Calculated properties

simple cubic arsenic was studied in GGA-PBEsol, where its volume per atom equals 19.5 Å^3/atom. In experiments on As (R-3m), the volume is 21.52 Å³/atom (299 K, diffraction). Within GGA-PBE, GeSi4C4Sn [P3m1] (+0.8% biaxial strain in the (11-20) plane) is found to have a volume per atom of 13.6 Å^3/atom. YAl3N4 [Cmmm] was studied in GGA-PBE (remark: doubtful), where its static k value equals 54.8. RbAgF3 [Pm-3m] (starting from the Pm-3m structure) was studied in SevenNet-0 (machine-learned potential), where its polycrystalline longitudinal sound velocity equals 3.503 km s⁻¹, its isotropic aggregate V_S equals 1.627 km s⁻¹ and its θ_D from the mean sound velocity equals 210.5 K. Nb3CS2 [P-3m1] was studied in LDA, where its density of states within about 0.4 eV of the Fermi energy equals 0.708 states/eV per atom. SiGa [Fm-3m] was studied in r²SCAN, where its density of states within about 0.2 eV of the Fermi energy equals 0.377 states/eV per atom and its ⟨v_F⟩ equals 14.39 10⁵ m/s. Within vdW-DF, rhombohedral perovskite lanthanum aluminate (+3% [0001] uniaxial strain, lateral dimensions fixed) is found to have an E(ε) − E(0) of 11.06 meV atom⁻¹ and a longitudinal stress in uniaxial tension (+) or compression (−) of 10.10 GPa. Ag2S (silver sulfide) [Fm-3m] was studied in GGA-PBEsol, where its E_form equals 0.02 eV/atom. In experiments on Ag2S (P21/c), the formation enthalpy is -32.6 kJ/mol. Within PET-OMat-S (machine-learned potential), TiSiCSn [P3m1] (remark: without LO-TO splitting) is found to have a highest optical phonon frequency at Γ of 820 cm^-1. Within optB88-vdW, Ta3W3N4 [P4mm] (uniaxially strained by +1.5% along [001]) is found to have a volume per atom of 11.9 Å^3/atom. wurtzite cadmium sulfide [P6_3mc] (in the unit cell of HgS) was studied in r²SCAN, where its computed E_gap equals 1.54 eV. When unstrained CdS (wurtzite, P63mc) is measured, the band gap is 2.5 eV (bulk). VW3Ge2Si6 [Cm] ((100) biaxial strain, ε = +1%) was studied in GGA-PBEsol, where its longest Ge–neighbour distance in the first coordination sphere equals 2.715 Å and its strain perpendicular to the (100) plane equals -0.387 %.